DFT results

Compound, Space group, Case, Method, Remark, Result, experiment
chalcopyrite CuInSe2, I-42d, "neutral In vacancy, 32-atom cell", DFT (PBE), -, mean outward shift of the defect site's first shell of neighbours -0.141 Å; largest shift of a host atom 0.165 Å, -
Mg2Hf2ZrTiO10, No. 8, -, DFT (r2SCAN), doubtful, hole mass (harmonic mean over directions) 1.121 m_e, -
CdSnSb2, R3m, "neutral Sb vacancy (next to 1 Cd and 3 Sn), 28-atom cell, from the pure elements", PET-MAD-S 1.6 (machine-learned potential), -, defect formation energy 1.63 eV, -
InAuNiSn, No. 156, -, PET-OMat-S (machine-learned potential), without LO-TO splitting, top optical phonon 214 cm⁻¹, -
CoFe, No. 65, "(100) slab, 5.6 Å thick layer", DFT (r2SCAN), -, density of states within about 0.2 eV of the Fermi level 0.591 states/eV per atom; spin polarisation near the Fermi level -56.96 %; largest spin moment on one atom 3.134 μB, -
LiZn, No. 221, "(110) slab, 17.2 Å thick layer", DFT (PBEsol), -, density of states within about 0.2 eV of the Fermi level 0.344 states/eV per atom, -
PtNiSi2, No. 31, "(100) slab, 7.0 Å thick layer", DFT (PBEsol), -, work function 4.93 eV, -
MgZnO2, No. 115, -, DFT (r2SCAN), -, theoretical widest gap near the Fermi level 2.515 eV; theoretical gap between filled and empty levels 2.515 eV, "MgZnO2 (alloy, P63mc): band gap 4.5 eV (film)"
Sn2S3Se, No. 44, -, TPSS, -, theoretical widest gap near the Fermi level 0.873 eV; theoretical gap between filled and empty levels 0.873 eV, -
Al3GaTe3Se, Immm, -, WC, -, density of states within about 0.4 eV of the Fermi level 0.366 states/eV per atom, -
Al5GaN6, No. 157, -, MACE-MPA-0 (machine-learned potential), -, elastic constant C44 97.01 GPa; Poisson's ratio (Hill average) 0.247; Vickers hardness (empirical estimate) 16.36 GPa; longitudinal speed of sound in a polycrystal 9.357 km/s; transverse speed of sound in a polycrystal 5.424 km/s; elastic Debye temperature 809.5 K, -
Ba4In2S5Te2, No. 127, "(100) slab, 12.7 Å thick layer", PET-OMat-S (machine-learned potential), -, surface energy 0.35 J/m², -